Within SevenNet-l3i5 (machine-learned potential), RuIr₂NbO₈ in Cmm2, orthorhombic is found to have a lowest optical-branch frequency at the BZ center (negative for an imaginary mode) of 108.2 1/cm. PbSnNb2O6 in P4/mmm (+0.8% biaxial strain in the (100) plane) was studied in MACE-MPA-0 (machine-learned potential), where its volume per atom equals 14.1 Å^3/atom. AuInMn₃O₈ in Cm, monoclinic was studied in GGA-PBEsol, where its net magnetization equals 0.69 μ_B/atom. Within r²SCAN, Ni₂PdIn₃ in Cmmm, orthorhombic (under 3 GPa pressure) is found to have a volume per atom of 17.8 Å^3/atom. MgGeV₂O₈ in Amm2, orthorhombic was studied in LDA (remark: doubtful), where its direction-averaged hole mass m_h (harmonic mean) equals 1.404 m_e. WMo₂C₃ in P-6m2, hexagonal (under uniaxial strain of -2% in the [1-100] direction) was studied in optB88-vdW, where its theoretical E_gap equals 0.00 eV. In the lab, BaSi2 (P-3m1) shows a volume of 25.20 Å³/atom (diffraction). Within r²SCAN, EuGe2-type BaSi₂ is found to have a volume per atom of 25.6 Å^3/atom. Within LDA, Sb₄Se₃Te₃ in Pm, monoclinic is found to have a volume per atom of 29.4 Å^3/atom. BaSrFeBiSe₆ in F-43m, cubic (under 1.5 GPa pressure) was studied in GGA-PBE, where its net magnetization equals 0.29 μ_B/atom. When unstrained GeO2 (P42/mnm) is measured, the static permittivity is 14.5 (single crystal, in the basal plane, infrared reflectance). Within GGA-PBEsol, rutile GeO₂ ((001) in-plane biaxial strain of +1.2%) is found to have an ε_s of 15.0. Within B3LYP, TiGeO4 in Cmmm (+1% biaxial strain in the (100) plane) is found to have a theoretical E_g (direct) of 2.976 eV. C5Si7 in P3m1 (+1.8% shear strain between [1-100] and [0001]) was studied in GGA-PBEsol, where its mean density of states in a window of roughly ±0.4 eV centred on E_F equals 0.181 states/eV per atom, its energy relative to the unstrained structure equals 1.072 meV/atom and its τ_shear equals 1.627 GPa. Ga₂AlP₃ in Cm, monoclinic was studied in GGA-PBEsol, where its formation energy from the elements equals -0.45 eV per atom. In the lab, NaI (Fm-3m) at ambient pressure shows a band gap of 5.89 eV. NaI in Fm-3m (at 0.5 GPa) was studied in GW (G0W0@PBE), where its theoretical E_g (direct) equals 5.640 eV. ZrTa₇C₈ in I4/mmm, tetragonal was studied in GGA-PBEsol, where its lattice parameter a equals 4.472 Å, its unit-cell edge length c equals 17.84 Å, its theoretical density equals 13.53 g/cm^3, its mean nearest-neighbour distance equals 2.217 Å, its d_min(Ta–first shell) equals 2.200 Å and its longest Ta bond length in the first coordination shell equals 2.243 Å. ZrMoN2 in P-6m2 (+1.5% biaxial strain in the (0001) plane) was studied in PET-MAD-S 1.6 (machine-learned potential), where its energy relative to the unstrained structure equals 8.230 meV/atom and its mean biaxial stress (tension positive) equals 7.810 GPa. ZnFeO2 in Pmmm was studied in GGA-PBE, where its mean density of states in a window of roughly ±0.4 eV centred on E_F equals 0.609 states/eV per atom and its maximum local spin moment equals 3.472 μB. Experimentally, Ta2O5 (phase not stated) has a formation enthalpy of -2060 kJ/mol. Within GGA-PBEsol, Ta₂O₅ in Cm, monoclinic is found to have a formation energy from the elements of -2.87 eV per atom. Fe₃Co₄PtPd₄ in Pmm2, orthorhombic was studied in SevenNet-0 (machine-learned potential), where its Voigt–Reuss–Hill shear modulus equals 49.31 GPa, its polycrystalline Young's modulus (Hill) equals 132.1 GPa, its Poisson's ratio (Hill) equals 0.339, its longitudinal wave speed c_L in a polycrystal equals 4.351 km s⁻¹, its aggregate shear-wave velocity V_S equals 2.146 km s⁻¹ and its Debye temperature Θ_D from the average sound velocity equals 303.2 K. Within PBE+D3(BJ), CuC₂N₂Se₂ in P-1, triclinic is found to have a volume per atom of 18.4 Å^3/atom. WMoTe₄ in P-6m2, hexagonal was studied in PBE0@PBE, where its theoretical E_g (direct) equals 2.011 eV. KYNiO₃ in Imm2, orthorhombic was studied in GGA-PBEsol, where its theoretical density equals 5.128 g/cm^3, its mean nearest-neighbour distance equals 2.021 Å, its lattice parameter a equals 3.441 Å, its unit cell dimension b equals 3.728 Å, its unit-cell edge length c equals 11.85 Å and its average distance from the Ni site to its 4 nearest neighbors equals 1.890 Å. Within PET-OMat-S+D3(BJ) (machine-learned potential), Cs₄CdPb₃Br₁₂ in Im-3m, cubic is found to have a volume per atom of 39.6 Å^3/atom. Fe₂CoPt in P-6m2, hexagonal was studied in GGA-PBEsol, where its net magnetization equals 1.78 μ_B/atom.